When Zn2HfSiO6 (R3) is calculated with MACE-MPA-0 (machine-learned potential), the bulk modulus K is 205 GPa.

We ran PBE on Sr2ZrPbO6 (P4/mmm) and found that its bulk modulus K is 132 GPa.

We ran PET-OMAD-S (machine-learned potential) on BiPb2 (P63/mmc, #194) and found that its bulk modulus K is 45 GPa.

We ran PBEsol on BeCd3S2Se2 (P3m1, #156) and found that its bulk modulus K is 60 GPa.

When AlGa2P2Sb (P3m1, #156) (fixed Ga2AlAs2Sb cell) is calculated with PET-MAD-S 1.6 (machine-learned potential), the bulk modulus K is 49 GPa.

When AlAs2FeO6 (C2/m, #12) is calculated with MACE-MPA-0 (machine-learned potential), the bulk modulus K is 112 GPa.

When O3SnZr (Pm-3m, #221) is calculated with MACE-MPA-0 (machine-learned potential), the bulk modulus K is 159 GPa.

When AlMg3 (Pm-3m, #221) is calculated with MACE-MPA-0 (machine-learned potential), the bulk modulus K is 47 GPa.

We ran r2SCAN on Cd5MgS5Se (P31m, #157) and found that its bulk modulus K is 58 GPa.

We ran optB86b-vdW on B3 AlSb and found that its bulk modulus K is 52 GPa. Measurements on it find a bulk modulus of 58.2 GPa (zincblende).

We ran MACE-MPA-0 (machine-learned potential) on ordered Cd0.5Hg0.5Se0.5Te0.5 (P3m1, #156) and found that its bulk modulus K is 35 GPa.

When Ag3AuCl4 (I4/mmm) is calculated with PET-OMat-S (machine-learned potential), the bulk modulus K is 37 GPa.

When HfScSi (P63/mmc, #194) is calculated with MACE-MPA-0 (machine-learned potential), the bulk modulus K is 109 GPa.

When BN (F-43m) is calculated with LDA, the bulk modulus K is 394 GPa. In experiments on it, the bulk modulus is 395 GPa (zinc blende, single crystal, 295 K, x-ray diffraction in diamond anvil cell).

When BiGe2SbTe5 (P1, #1) (P1 ordering, 56% unlike pairs) is calculated with PET-OMat-S (machine-learned potential), the bulk modulus K is 19 GPa.

When ordered Al0.75Ga0.25P (P-43m, #215) is calculated with GFN1-xTB (tight binding), the bulk modulus K is 58 GPa.